CoCaB$_{3}$O$_{7}$ [Cmme, no. 67] by r²SCAN → total magnetic moment per atom 0.00 Bohr magnetons per atom
Na$_{4}$K$_{4}$SiGe$_{3}$As$_{8}$ [C2, no. 5] by PBE0@PBE (remark: doubtful: the k-points may have missed a band edge, or a crossing of bands) → computed electronic band gap 2.07 eV
La3Re2O10 [C2/m], -2.25% biaxial strain in the (001) plane, other dimensions held by GGA-PBE → spin polarisation near the Fermi level 6.78 %, largest local spin magnetic moment μ$_{spin}$ 0.194 μ_B, strain energy per atom 14.76 meV atom⁻¹, mean biaxial stress (tension positive) -7.596 GPa
L12 Cu$_{3}$Pd by PET-OMat-S (machine-learned potential) → atomic volume 12.8 A^3/atom; vs measured: volume = 12.56 Å³/atom (diffraction)